| formula | space group | case | theory | remark | volume [Å³ per atom] | lab value |
|---|---|---|---|---|---|---|
| InAlN2 | R-3m | - | r2SCAN meta-GGA | - | 10.4 | - |
| MgGeN2 | R-3m | -1% biaxial strain in the (0001) plane | DFT (PBEsol) | - | 9.3 | - |
| CdZn3S2Te2 | P-4m2 | +1.6% biaxial strain parallel to (001) | Stillinger-Weber (force field) | - | 25.3 | - |
| TaNb2P3 | Immm | - | DFT (PBEsol) | - | 15.8 | - |
| Mg5Se2Te3 | R-3m | - | DFT-LDA | - | 22.9 | - |
| Al3B3N4As2 | P3m1 | pressurized to 4.5 GPa | PBE+D3(BJ) | - | 11.0 | - |
| PbZn2PSb | P4mm | pressurized to 2 GPa | DFT (PBE) | - | 24.9 | - |
| 4H-SiC | P63mc | at 3 GPa | DFT (PBE) | - | 10.4 | SiC (R3m) at ambient pressure: volume = 10.35 Å³/atom (diffraction) |
| HZO (HfZrO4) | Pc | +0.5% biaxial strain parallel to (100) | SevenNet-l3i5 (machine-learned potential) | - | 11.6 | - |
| HfVN2 | P4/mmm | - | r2SCAN meta-GGA | doubtful | 10.6 | - |
| LiMg2Mn3O8 | R3m | - | SevenNet-0 (machine-learned potential) | - | 10.7 | - |
| NaCl-type scandium phosphide | - | - | DFT-LDA | - | 17.7 | volume = 18.74 Å³/atom (diffraction) |